Simulation summary

Q: What does r2SCAN give for alpha-La2W2O9(0 0 1) (top layer O, then O and O, from the bulk band edges)?
A: The conduction band minimum below the vacuum level is 3.96 eV.

Task: estimate the r2SCAN+rVV10 result for Ba8Sb4H2O(0 0 1) (space group I4/mmm) (top layer Ba, then Sb, from the bulk band edges).
Answer: conduction band minimum below the vacuum level 2.63 eV

Q: What does HSE06 give for the (010) surface of Cs2SiAs2 (space group Ibam) (ending in Cs over As, from the bulk band edges)?
A: The conduction band minimum below the vacuum level is 0.53 eV.

Task: estimate the HSE06 result for alpha-PbO2-type MgF2(0 1 0) (top layer 2 F, then Mg, from the bulk band edges).
Answer: conduction band minimum below the vacuum level 0.81 eV

Task: estimate the r2SCAN+rVV10 result for the (1-10) surface of NaP15 (space group P-1) (ending in half a plane of Na over P, from the bulk band edges).
Answer: conduction band minimum below the vacuum level 3.43 eV

Q: What does r2SCAN give for Ca2(O2)F2(1 1 0) (space group C2/m) (top layer F, then Ca, from the bulk band edges)?
A: The conduction band minimum below the vacuum level is 2.21 eV.

Q: What does r2SCAN give for LuNbO4(1 1 -1) (space group P2/c) (top layer O, then 2 O, from the bulk band edges)?
A: The conduction band minimum below the vacuum level is 3.67 eV.

Q: What does r2SCAN+rVV10 give for the (10-1) surface of Ba3Sn2P4 (space group P21/c) (ending in Sn over P, from the bulk band edges)?
A: The conduction band minimum below the vacuum level is 2.79 eV.

Q: What does HSE06 give for Dy3CuGeS7(10-10) (space group P6_3) (top layer S, then S and Dy, from the bulk band edges) (remark: 4f levels left out)?
A: The conduction band minimum below the vacuum level is 3.43 eV.

Q: What does r2SCAN+U give for the (10-12) surface of CoSnTeO6 (space group P-31c) (ending in 2 O over O, from the bulk band edges)?
A: The conduction band minimum below the vacuum level is 5.54 eV.

Q: What does HSE06 give for the (1 1 0) surface of AgTiO(AsO4) (space group C2/c) (top layer O, then AgOAs, from the bulk band edges)?
A: The conduction band minimum below the vacuum level is 4.59 eV.

Task: estimate the HSE06 result for ordered Ga0.875Al0.125P(1 1 0) (space group F-43m) (top layer Ga3AlP4, then Ga4P4, from the bulk band edges).
Answer: conduction band minimum below the vacuum level 3.53 eV

Task: estimate the r2SCAN+U result for the (100) surface of NaDyNiWO6 (space group P21) (ending in O over O, O and Dy, from the bulk band edges) (remark: 4f levels left out).
Answer: conduction band minimum below the vacuum level 2.99 eV

Task: estimate the HSE06 result for Sr3(BO3)P(0001) (space group P6_3/mmc) (top layer a half-occupied layer of P, then Sr, from the bulk band edges).
Answer: conduction band minimum below the vacuum level 2.77 eV

Task: estimate the r2SCAN+rVV10 result for CuSe2O5(1 1 0) (space group C2/c) (top layer O, then Se and 2 O, from the bulk band edges).
Answer: conduction band minimum below the vacuum level 4.23 eV

Task: estimate the HSE06 result for the (11-20) surface of La3AuSiS7 (space group P63) (ending in La over S, La and 2 S, from the bulk band edges).
Answer: conduction band minimum below the vacuum level 2.00 eV

Q: What does HSE06 give for SrTiO3(1 2 1) (space group Imma) (top layer O, then SrTiO, from the bulk band edges)?
A: The conduction band minimum below the vacuum level is 3.75 eV.
In the lab, SrTiO3 (perovskite, Pm-3m) shows an electron affinity of 4.1 eV (single crystal).

Q: What does r2SCAN give for the (001) surface of Cu2Al2TeSe3 (space group C2) (ending in Se over Al, from the bulk band edges)?
A: The conduction band minimum below the vacuum level is 4.05 eV.

Q: What does r2SCAN give for BeGeAs2(1 0 1) (space group I-42d) (top layer a half-occupied layer of As, then Be, from the bulk band edges)?
A: The conduction band minimum below the vacuum level is 3.80 eV.

Q: What does HSE06 give for LiTbSe2(10-17) (space group R-3m) (top layer a half-occupied layer of Li, then Se, from the bulk band edges) (remark: 4f levels left out)?
A: The conduction band minimum below the vacuum level is 3.17 eV.

Task: estimate the HSE06 result for Ca2ZrSi4O12(1 0 0) (space group P2_1/m) (top layer Ca, then 4 O, 4 Si, 2 O, O, O, 4 O and Ca2Zr2, from the bulk band edges).
Answer: conduction band minimum below the vacuum level 2.59 eV

Task: estimate the HSE06 result for the (010) surface of Bi2Si2O7 (space group C2/m) (ending in Bi over 2 O, from the bulk band edges).
Answer: conduction band minimum below the vacuum level 2.54 eV

Task: estimate the r2SCAN+U result for CoGa2F9(1 0 0) (space group C2/m) (top layer a half-occupied layer of F, then Ga, from the bulk band edges).
Answer: conduction band minimum below the vacuum level 8.03 eV

Q: What does HSE06 give for Nd(ClO4)3(11-20) (space group P6_3/m) (top layer O, then 2 O, a half-occupied layer of Cl2O2, 2 O, Cl, 2 O and Cl, from the bulk band edges) (remark: 4f levels left out)?
A: The conduction band minimum below the vacuum level is 3.22 eV.

Task: estimate the r2SCAN+U result for the (010) surface of Y2CoCrO6 (space group P21/c) (ending in 2 O over Y, from the bulk band edges).
Answer: conduction band minimum below the vacuum level 3.75 eV

Q: What does r2SCAN+U give for the (001) surface of BiNiO(AsO4) (space group P-1) (ending in half a plane of BiO over half a plane of BiO and O, from the bulk band edges)?
A: The conduction band minimum below the vacuum level is 2.06 eV.

Task: estimate the HSE06 result for CaZrSi2O7(0 0 1) (space group C2) (top layer a half-occupied layer of O, then Si, from the bulk band edges).
Answer: conduction band minimum below the vacuum level 4.74 eV

Q: What does r2SCAN give for the (100) surface of Zn4P6N12Se (space group I-43m) (ending in half a plane of P over 2 Zn, from the bulk band edges)?
A: The conduction band minimum below the vacuum level is 1.86 eV.

Q: What does HSE06 give for the (100) surface of BaS3 (space group P-421m) (ending in S over BaS, from the bulk band edges)?
A: The conduction band minimum below the vacuum level is 3.49 eV.

Task: estimate the r2SCAN+rVV10 result for ordered Ga0.2Al0.8Sb(0 1 0) (space group Imm2) (top layer AlSb, then AlSb and GaSb, from the bulk band edges).
Answer: conduction band minimum below the vacuum level 3.70 eV

Q: What does r2SCAN give for the (100) surface of Zn2Sn2AsP3 (space group C2) (ending in half a plane of P over ZnSn, from the bulk band edges)?
A: The conduction band minimum below the vacuum level is 4.32 eV.

Q: What does r2SCAN give for LuCuO2(11-20) (space group P6_3/mmc) (top layer LuCuO2, then LuCuO2, from the bulk band edges)?
A: The conduction band minimum below the vacuum level is 1.58 eV.